WSTe [P-3m1] was studied in PBE+D3(BJ), where its cell volume per atom equals 21 Å^3/atom.

KLaHfTiO6 [F-43m] was studied in MACE-MPA-0 (machine-learned potential), where its E_form equals -3.3 eV/atom.

Within r2SCAN, the indium aluminum oxide InAlO₃ [R32] (remark: doubtful: it includes the strain energy of another functional's geometry) is found to have an E_form of -2.5 eV/atom.

Within PBEsol, HfCaB₄C₄ [P4/m] is found to have a mass density of 5.535 g cm⁻³, an average nearest-neighbor distance of 1.724 Å, an a of 5.300 Å, a c lattice constant of 3.309 Å and an average of the 16 shortest interatomic distances from the Hf site of 2.595 Å.

CuSbOSe [R3m] was studied in PBE0, where its theoretical E_g^dir equals 2.558 eV.

WNbCN [Pmm2] (-4.5% biaxial strain in the (010) plane) was studied in PET-OMat-S (machine-learned potential), where its lowest zone-centre optic mode frequency (negative when imaginary) equals 208.0 cm⁻¹.

Experiment gives BP (F-43m) a formation enthalpy of -115 kJ/mol (give or take 0.024, from β-rhombohedral boron and white phosphorus, at 298 K, by fluorine combustion calorimetry). Within LDA, BP [P63/mmc] is found to have an E_form of 0.0 eV/atom.

Within PBEsol, the iridium nitride Ir₂N [Fm3̄m] is found to have a mass density of 17.66 g cm⁻³, an average nearest-neighbor distance of 2.300 Å, an a of 5.311 Å and an average of the 8 shortest interatomic distances from the N site of 2.300 Å.

Experimentally, CdSe (P63mc) has a volume of 28.05 Å³/atom (diffraction). Within SevenNet-0+D3(BJ) (machine-learned potential), wurtzite cadmium selenide [P6₃mc] is found to have a cell volume per atom of 29 Å^3/atom.

Within r2SCAN, Pt₂Ti₂GeSi [P4̄m2] is found to have a hole effective mass (harmonic mean over directions) of 0.655 m₀, an isotropic shear modulus μ (Hill approximation) of 72.37 GPa, an E_VRH of 190.6 GPa, an elastic modulus C11 of 284.0 GPa and an elastic modulus C12 of 95.27 GPa.

Within PBEsol, the titanium vanadium oxide TiV₃O₆ [R3] (+1% biaxial strain in the (0001) plane) is found to have an a of 4.937 Å, a c lattice constant of 13.89 Å, a mass density of 5.040 g cm⁻³, an average nearest-neighbor distance of 1.956 Å, a shortest bond length from Ti to its first coordination sphere of 1.943 Å and a maximum distance from Ti to its first-shell neighbors of 2.061 Å.

Within r2SCAN+rVV10, indium monotelluride [P6₃/mmc] is found to have an elastic modulus C13 of 9.57 GPa, an elastic modulus C33 of 30.09 GPa and an elastic modulus C44 of 8.43 GPa.

RbB₃C₅ [Amm2] was studied in SevenNet-l3i5 (machine-learned potential), where its lowest zone-centre optic mode frequency (negative when imaginary) equals 51.42 cm⁻¹.

Within PBEsol, Ge₃C [P4̄m2] (-2.4% biaxial strain in the (110) plane) is found to have a theoretical electronic band gap of 0.0 eV.

Ni₃Mn₃AsP₂ [P6̄] was studied in SevenNet-l3i5 (machine-learned potential) (remark: not the ground state), where its E_form equals -0.5 eV/atom.

Within LDA, SiGe2N4 [P21/m] (+1.5% biaxial strain in the (001) plane, other dimensions held) is found to have a strain-induced change in total energy of 7.751 meV atom⁻¹ and an average in-plane normal stress (+ tensile, − compressive) of 7.119 GPa.

the lead strontium titanium oxide PbSrTi₂O₆ [P4/mmm] (at 20 GPa) was studied in r2SCAN (remark: doubtful), where its electron band mass equals 0.61 m₀.

the yttrium gallium nitride YGa₅N₆ [C2/m] was studied in PET-OMat-S (machine-learned potential), where its cell volume per atom equals 11 Å^3/atom.

Within PBEsol, the rubidium potassium selenide RbK₃Se₂ [P6/mmm] is found to have a cell volume per atom of 40 Å^3/atom.

Within r2SCAN, the iron cobalt chromium oxide Fe₇CoCr₄O₁₆ [P4̄m2] is found to have a maximum local spin moment of 3.980 μB.

Within PET-OMAD-S (machine-learned potential), GaAlSb2 [P3m1] (-1% biaxial strain in the (10-10) plane) is found to have a lowest zone-centre optic mode frequency (negative when imaginary) of 29.26 cm⁻¹.

Within r2SCAN+rVV10, K2LiVS4 [Fddd] is found to have an electron band mass of 1.66 m₀.

Th₃Al₂ intermetallic [P4/mbm] (+3% biaxial strain in the (001) plane) was studied in r2SCAN (remark: doubtful), where its maximum distance from Th to its first-shell neighbors equals 3.713 Å.

WMoTe4 [P21/m] (+1.6% biaxial strain in the (001) plane) was studied in PBE+D3(BJ), where its cell volume per atom equals 25 Å^3/atom.